formula & symmetry & system & lab value & theory & average volume per atom [A^3/atom] \\
\hline
ordered In0.5Al0.5Sb & R3m & at 8 gigapascals & - & DFT-PBEsol & 28.1 \\
ordered Sr0.5Ca0.5O & Pnma & - & - & DFT (LDA) & 15.0 \\
ordered HfSi0.5Ge0.5 & Pmmm & - & - & PET-OMAD-S (machine-learned potential) & 17.7 \\
CuGaSSe & Pmm2 & - & - & PET-OMAD-S (machine-learned potential) & 19.8 \\
simple cubic Sb & - & - & volume = 31.55 Å³/atom (diffraction) & SevenNet-l3i5 (machine-learned potential) & 30.0 \\
CdC6 (cadmium carbide) & P6/mmm & at 1.5 gigapascals & - & GFN1-xTB (tight binding) & 15.0 \\
Ta4Nb3C7 (tantalum niobium carbide) & R3m & under biaxial strain of +2% in the (0001) plane & - & r2SCAN+rVV10 & 11.4 \\
Mn & I4/mmm & - & Mn (I-43m): volume = 12.20 Å³/atom (diffraction) & DFT-PBE & 11.5 \\
Ag-Cu-Sn compound AgCu2Sn & R3m & at 4 gigapascals & - & DFT-r2SCAN & 15.3 \\
ordered TiGe0.5Si1.5 & C222 & +0.75% uniaxial deformation along [001] & - & PET-OMAD-S (machine-learned potential) & 14.3 \\
YPb2PS6 & Fm-3m & - & - & DFT-PBEsol & 21.7 \\
TaW6 & Fmmm & -1% biaxial strain in the (010) plane & - & EAM (force field) & 15.9 \\
Sn4PbGe3 (tin lead germanide) & P3m1 & - & - & DFT-PBE & 32.2 \\
ZrSn3S8 (zirconium tin sulfide) & Pm & - & - & DFT (LDA) & 21.4 \\
Te2SnO6 & P21/c & - & - & MACE-MPA-0 (machine-learned potential) & 18.8 \\
VNbO4 & I-4m2 & - & - & DFT-PBEsol & 12.0 \\
ordered Hf0.25Zr0.75O2 & P-4m2 & - & - & MACE-MPA-0 (machine-learned potential) & 11.6 \\
Hf7ZrN8 & P-6m2 & +2% biaxial strain in the (10-10) plane & - & DFT-PBEsol & 11.7 \\
BiSb3Se2Te4 & Cm & +1.5% uniaxial deformation along [010] & - & PBE+D3(BJ) & 30.3 \\
cubic GaAs & - & - & volume = 22.59 Å³/atom (diffraction) & DFT-PBEsol & 23.0 \\
MgMn2Te3 (magnesium manganese telluride) & P-3m1 & - & - & DFT-PBE & 24.9 \\
TlCu2TaS4 (thallium copper tantalum sulfide) & Ama2 & under biaxial strain of +1.2% in the (001) plane & unstrained TlCu2TaS4 (Ama2): volume = 23.07 Å³/atom (diffraction) & CHGNet 0.3.0 (machine-learned potential) & 25.4 \\
GaAlNAs & Pmm2 & - & - & PET-OMat-S (machine-learned potential) & 16.6 \\
TiO2-II & Pbcn & -1% biaxial strain in the (100) plane & unstrained TiO2 (P42/mnm): volume = 10.41 Å³/atom (diffraction) & GFN1-xTB (tight binding) & 9.0 \\